Cu2PbSe2Te [Imm2]; PET-OMat-S (machine-learned potential); compression modulus 48 GPa
NaCl-type SnS; DFT (PBEsol); compression modulus 60 GPa [expt.: SnS (Pnma): bulk modulus = 36.6 GPa (synchrotron powder XRD under pressure)]